[r2SCAN+rVV10] magnesium boride (MgB) [#166]: formation enthalpy = -0.1 eV per atom
[r2SCAN] palladium copper antimonide (Pd5Cu2Sb) [#139]: formation enthalpy = -0.3 eV per atom
[r2SCAN] intermetallic NbNi3 [#59]: formation enthalpy = -0.3 eV per atom [experiment: formation enthalpy = -127.2 kJ/mol (powder, calorimetry)]
[r2SCAN+rVV10] ZrSnS3 [Pnma]: formation enthalpy = -1.3 eV per atom